DFT results

orthorhombic Ti₈SnO [C222₁, orthorhombic] | PBEsol | formation energy from the elements -0.7 eV atom⁻¹
cubic Sr₈Ti₇SiO₂₄ [Pm3̄m, cubic], (211) facet | r2SCAN (remark: may be polar) | E_surf 1.5 J m-2
rhombohedral Ni₃Zr₈N₈S₈ [R3̄m, rhombohedral] | r2SCAN | formation energy from the elements -1.5 eV atom⁻¹
cubic ScWMo₂ [Fm3̄m, cubic] | r2SCAN | net magnetization 0.0 μB/atom
Mg2NiRhAs2 [Pmn21] | r2SCAN | elastic shear modulus 33 GPa | Young's modulus E 91 GPa
tetragonal ZnAlAsTe [P4̄2₁m, tetragonal], substitutional S on the As site | the study of a defect in HSE06 (in r2SCAN's lattice) | ionisation energy of the S donor (E_CBM − ED) from HSE06 0.24 eV | HSE06 acceptor ionisation energy of the defect, measured from the top of the valence band 2.14 eV | distance of the deepest charge transition level from the closer band edge, calculated with HSE06 0.24 eV
rhombohedral Al₃RuO₆ [R3̄c, rhombohedral], (0001) facet | r2SCAN | E_surf 1.9 J m-2
orthorhombic Sb₂TeSe₂ [Pnma, orthorhombic] | HSE06+D3 | cell volume per atom 27 Å³/atom; vs measured: Sb2TeSe2 (R3m): volume = 28.79 Å³/atom (diffraction)
MgGa2SiAs4 [I-42m] | HSE06 | calculated min. direct gap 1.53 eV | calculated electronic band gap Eg with SOC included 1.45 eV | crystallographic density Dx 4.40 g/cc | signed distance to the hull of all other phases (positive above) 14 meV/atom
monoclinic copper(II) tetracyanidoborate (CuB₂C₈N₈) [C2/m, monoclinic] | r2SCAN+rVV10 (remark: the magnetic order is undecided) | largest site-resolved magnetic moment 0.75 Bohr magnetons | μ0M 0.04 T | energy gain of the FM state over the most stable alternative spin configuration 0.0 meV per magnetic atom
rhombohedral Ti₆TaRu₇ [R3̄, rhombohedral], (31̄2̄1) facet | r2SCAN | E_vac − EF 3.7 eV
MgZnSi2O6 [R3] | r2SCAN | formation energy from the elements -2.6 eV atom⁻¹
hexagonal Ru₁₄B₉ [P6₃/mmc, hexagonal] | r2SCAN | elastic shear modulus 188 GPa | Young's modulus E 472 GPa
cubic LaYCu₆Ga₄Rh₄O₂₄ [Fd3̄, cubic] | HSE06 | calculated energy gap 1.2 eV
orthorhombic CdAl₂SeS₃ [Pnma, orthorhombic], (001) facet | r2SCAN+rVV10 | E_surf 0.2 J m-2
monoclinic AcBO₃ [P2₁/m, monoclinic] | HSE06 | calculated energy gap 6.1 eV
rhombohedral RuIr₂Zn₉ [R3̄m, rhombohedral], (022̄1) facet | r2SCAN | E_vac − EF 4.7 eV
monoclinic NbMo₃O₁₁ [P2₁/c, monoclinic] | r2SCAN+rVV10 | formation energy from the elements -2.3 eV atom⁻¹
orthorhombic ordered Ga₀.₅Al₀.₅Sb [Pmm2, orthorhombic] | r2SCAN | formation energy from the elements -0.2 eV atom⁻¹
orthorhombic LiMg₂Al₉Sb₈Te₄ [I222, orthorhombic] | r2SCAN+rVV10 | net magnetization 0.0 μB/atom
BaMg2Bi2 [P3m1] | r2SCAN+rVV10 | net magnetization 0.0 μB/atom
monoclinic Ag₄TeO₅ [C2/c, monoclinic] | r2SCAN+rVV10 | cell volume per atom 13 Å³/atom
Cu9Sb3BTe12 [R3] | r2SCAN | cell volume per atom 27 Å³/atom
rhombohedral LiGe₂(AsO₄)₃ [R3̄c, rhombohedral] | r2SCAN+rVV10 | bulk modulus B 115 GPa
rhombohedral La₄Fe₂GaAlO₁₂ [R32, rhombohedral] | HSE06 | calculated energy gap 3.9 eV
rhombohedral La₃Cu₃P₄ [R3̄m, rhombohedral] | r2SCAN | formation energy from the elements -1.1 eV atom⁻¹
rhombohedral dimagnesium silicate (Mg₂SiO₄) [R3̄, rhombohedral] | HSE06 | cell volume per atom 12 Å³/atom; vs measured: Mg2SiO4 (Pnma): volume = 10.37 Å³/atom (298 K, diffraction)
tetragonal ZrCuGe₂ [P4/nmm, tetragonal], (001) facet | r2SCAN | E_vac − EF 4.9 eV
orthorhombic ZnAl₄As₄Te [Cmc2₁, orthorhombic] | r2SCAN | formation energy from the elements -0.6 eV atom⁻¹
trigonal RuSn₄Te₂ [P3̄m1, trigonal] | PBEsol | cell volume per atom 27 Å³/atom
monoclinic ordered Ba₀.₂₅Sr₀.₇₅Ag [Pm, monoclinic] | r2SCAN | crystallographic density Dx 5.27 g/cc | signed distance to the hull of all other phases (positive above) 4 meV/atom | cohesive energy Ec 2.64 eV atom⁻¹ | total density of states (TDOS) at EF 0.56 per eV per atom
rhombohedral CaLa₂Te₄ [R3̄m, rhombohedral], element: Te | r2SCAN+rVV10 | Te vacancy formation energy E_vac at the surface 3.54 eV